With HISS, we obtain for Au2 Cu1 Ni1 Sn4 (C2/m, #12) a volume of 19.8 Å³/atom.

Calculations on TiAsS4 (P2/m) with rev-vdW-DF2 yield a volume of 19.6 Å³/atom.

Calculations on Co1 Fe1 Pd1 Pt1 (Pmmm, #47) with DFT-PBEsol yield a volume of 13.0 Å³/atom.

With r2SCAN+rVV10, we obtain for Hf1 Pt4 Se7 Te3 (P3m1, #156) a volume of 23.4 Å³/atom.

In the lab, PbTe (Fm-3m) at ambient pressure shows a volume of 33.60 Å³/atom (diffraction). With GFN1-xTB (tight binding), we obtain for PbTe (Pm-3m) (at 1.5 GPa) a volume of 25.2 Å³/atom.

Calculations on O7 Sc2 Ti2 (Fd-3m, #227) with OFR2 yield a volume of 10.6 Å³/atom.

Calculations on NpSbTe (P4/nmm) with DFT-r2SCAN yield a volume of 29.4 Å³/atom.

As measured, Co1 Fe1 (Pm-3m) has a volume of 11.66 Å³/atom (diffraction). With DFT-PBEsol, we obtain for Co1 Fe1 (C2/m, #12) a volume of 9.8 Å³/atom.

With PET-OMat-S (machine-learned potential), we obtain for Pt4 Rh1 V3 (Amm2, #38) (at p = 16 GPa) a volume of 13.5 Å³/atom.

With MACE-MPA-0 (machine-learned potential), we obtain for HfGe2Si3N8 (Pm) a volume of 12.2 Å³/atom.

With DFT-r2SCAN, we obtain for Mn1 Pt1 Zn2 (P4/mmm, #123) (at p = 2.5 GPa) a volume of 14.0 Å³/atom.

With SevenNet-0+D3(BJ) (machine-learned potential), we obtain for Bi2 S9 Si3 (P63/m, #176) a volume of 25.6 Å³/atom.

As measured, Ba2CaCu2Tl2O8 (I4/mmm) has a volume of 14.52 Å³/atom (diffraction). Calculations on Tl-2212 (Ba2CaCu2Tl2O8) with DFT-r2SCAN yield a volume of 14.8 Å³/atom.

Calculations on Ag3 Ca4 Ge1 (R-3m, #166) (+0.8% [11-20] uniaxial strain) with DFT-r2SCAN yield a volume of 24.7 Å³/atom.

With DFT-r2SCAN, we obtain for Ba1 Ge1 K2 S1 Se3 (P1, #1) a volume of 30.2 Å³/atom.

With PET-OMAD-S (machine-learned potential), we obtain for Li1 Os1 Sn1 Ta1 (F-43m, #216) a volume of 15.5 Å³/atom.

With DFT-PBEsol, we obtain for B1 Rh4 Sc2 Zn2 (I4/mmm, #139) a volume of 13.9 Å³/atom.

Calculations on Fe2 Np1 Si2 (I4/mmm, #139) with DFT-PBEsol yield a volume of 14.2 Å³/atom.

With PET-OMat-S (machine-learned potential), we obtain for Eu1 La1 Mg2 (Fm-3m, #225) a volume of 31.8 Å³/atom.

Calculations on C1 S2 Ta1 V1 (P3m1, #156) with rVV10 yield a volume of 15.2 Å³/atom.

Calculations on Sr2NiAu (P63/mmc) with DFT-r2SCAN yield a volume of 32.4 Å³/atom.

With PET-OMat-S (machine-learned potential), we obtain for Co1 Ge1 Zr2 (P21/m, #11) (ε_biax = +0.5% in the (010) plane) a volume of 18.0 Å³/atom.

With PET-OMat-S+D3(BJ) (machine-learned potential), we obtain for Mg2Cd5S7 (R3m) a volume of 24.3 Å³/atom.

With DFT-PBEsol, we obtain for Al3 As1 Sb2 (Cmcm, #63) a volume of 21.4 Å³/atom.

With DFT-PBEsol, we obtain for In1 Pa1 Ru2 (Fm-3m, #225) (ε_biax = +0.8% in the (001) plane) a volume of 18.1 Å³/atom.

Calculations on Al2 In1 N4 Y1 (P3m1, #156) with PET-OMat-S (machine-learned potential) yield a volume of 13.8 Å³/atom.

With DFT-HSE06, we obtain for As3 In5 S3 (Pmm2, #25) (ε_biax = +3.6% in the (010) plane) a volume of 30.4 Å³/atom.

With DFT-PBEsol, we obtain for Co2 Nb1 Ru1 (Amm2, #38) a volume of 12.5 Å³/atom.

Experiment gives BiSbO4 (C2/c) a volume of 12.86 Å³/atom (293 K, diffraction). With LAK, we obtain for bismuth antimonate (BiSbO4) (I41/amd, #141) a volume of 16.1 Å³/atom.

Experiment gives unstrained Be3N2 (Ia-3) a volume of 6.75 Å³/atom (diffraction). Calculations on β-beryllium nitride (ε_biax = +3% in the (0001) plane) with PET-OMAD-S (machine-learned potential) yield a volume of 7.1 Å³/atom.

Calculations on Au1 P1 Te1 (Cm, #8) (-1.2% [010] uniaxial strain) with PET-OMat-S (machine-learned potential) (remark: doubtful: it relaxed to a cell whose proportions differ from the given one's by over 8%) yield a volume of 24.5 Å³/atom.

With BEEF-vdW, we obtain for Co1 Ir2 W1 (Ama2, #40) (remark: doubtful) a volume of 14.0 Å³/atom.